| formula | space group | system | expt. | theory | result |
|---|---|---|---|---|---|
| ScPt2Al | P63/mmc | - | - | TM | density of states within about 0.2 eV of the Fermi energy 0.618 states/eV per atom |
| IrPtSn4 | P4/mmm | +1.6% biaxial strain in the (001) plane, other dimensions held | - | SG4 | strain energy 9.267 meV atom⁻¹; mean biaxial stress (tension positive) 4.175 GPa |
| C4 Ge2 Pb1 Si5 | #156 | - | - | PBEsol | density of states within about 0.4 eV of the Fermi energy 0.246 states/eV per atom |
| Mg2CuAgAl2 | C2/m | - | - | AM05 | cell volume per atom 16.8 Å^3/atom |
| Al1 In3 Sc6 Zn2 | #107 | - | - | r²SCAN | D_calc 5.211 g cm⁻³; mean nearest-neighbour distance 2.952 angstrom; a-axis length 4.780 angstrom; c lattice constant 21.53 angstrom; average nearest-neighbor distance around Al (CN = 14) 3.202 angstrom; average nearest-neighbor distance around In (CN = 14) 3.235 angstrom |
| As4 B5 In2 P3 | #160 | - | - | LDA | ΔEf 0.10 eV per atom |
| Hf4 In1 Rh1 | #123 | -2.4% biaxial strain in the (001) plane | - | PBEsol | theoretical electronic band gap 0.00 eV |
| epsilon-InSe | P-6m2 | -3% uniaxial strain along [0001], other dimensions held | unstrained InSe (P-6m2): band gap 1.31 eV (4 K, near-band-edge photoluminescence peak) | HSE06+D3 | theoretical smallest valence-to-conduction band gap at the same k-point 1.026 eV |
| Co3 N1 Pt1 | #221 | -1% biaxial strain in the (001) plane | - | r²SCAN | D_calc 11.91 g cm⁻³; mean nearest-neighbour distance 2.038 angstrom; minimum first-shell coordination distance d_min of Co 1.876 angstrom; d_max from Co to its first coordination shell 1.911 angstrom; (001) out-of-plane strain 0.819 % |
| Mg1 S2 Zn1 | #160 | - | - | WC | theoretical electronic band gap 2.52 eV |
| Al2 Ga1 In3 P6 | #12 | - | - | r²SCAN | density of states within about 0.4 eV of the Fermi energy 0.428 states/eV per atom; highest zone-center phonon frequency of the computed cell 286.0 1/cm; mixing energy relative to InAlP2 and InGaP2 in the R-3m structure 1.087 meV atom⁻¹ |
| Bi2 La2 Lu1 P1 Sb1 Y1 | #6 | - | - | HSE06 | density of states within about 0.4 eV of the Fermi energy 0.113 states/eV per atom; highest zone-center phonon frequency of the computed cell 225.6 1/cm; mixing energy relative to La2Y2PSbBi2 and La2Lu2PSbBi2 in the P2/m structure -0.700 meV atom⁻¹ |
| Cd2 O8 Zr3 | #12 | -0.8% uniaxial strain along [001] | - | BLYP | theoretical smallest valence-to-conduction band gap at the same k-point 3.526 eV |
| SrScPd2Al | I-4m2 | - | - | LDA | density of states within about 0.2 eV of the Fermi energy 0.681 states/eV per atom |
| Na2LaBiTeS3 | Pm | +1% uniaxial strain along [001] | - | r2SCAN+rVV10+SOC | strain energy 0.458 meV atom⁻¹; uniaxial tensile stress (negative in compression) 0.555 GPa |
| Cu1 Ga1 Hg2 S1 Te3 | #8 | - | - | HSE06 | theoretical smallest valence-to-conduction band gap at the same k-point 0.662 eV |
| Co1 Hf1 P1 | #187 | - | - | r²SCAN | θD^el 385.8 K |
| Al2 Mo1 Ni1 | #225 | +3% biaxial strain in the (001) plane | - | LDA | theoretical electronic band gap 0.00 eV |
| Fe2 Si1 | #164 | - | - | PET-OMat-S (machine-learned potential) | softest optical mode frequency at q = 0 (negative if unstable) 219.0 1/cm |
| Hf1 Ti1 Zn2 | #225 | - | - | r²SCAN | softest optical mode frequency at q = 0 (negative if unstable) 171.0 1/cm; electron-phonon coupling strength λ 0.091; 300 K electron mean free path 17.49 nm |
| Li1 Lu2 Nb1 O6 | #146 | - | - | PBEsol | cell volume per atom 12.4 Å^3/atom |
| La1 O6 Pb1 Sb1 | #149 | at 15 GPa | - | r²SCAN | (V − V0)/V0 -9.710 % |
| Au1 Ca1 Pt1 Sr1 | #5 | - | - | optPBE-vdW | cell volume per atom 26.4 Å^3/atom |
| InB4N5 | Imm2 | - | - | PBEsol | theoretical smallest valence-to-conduction band gap at the same k-point 2.202 eV |